First-principles data

Experiment gives BaTe (Fm-3m) a volume of 42.62 Å³/atom (diffraction). Within r2SCAN meta-GGA, rock-salt barium telluride (Fm-3m) is found to have an atomic volume of 44.1 A^3/atom. In experiments on unstrained ZnS (zincblende, F-43m), the band gap is 3.85 eV (19 K, measured value quoted from literature). Within HSE06 hybrid DFT, 10H-zinc sulfide (P63mc) ((0001) in-plane biaxial strain of -0.8%) is found to have a calculated electronic band gap of 3.43 eV.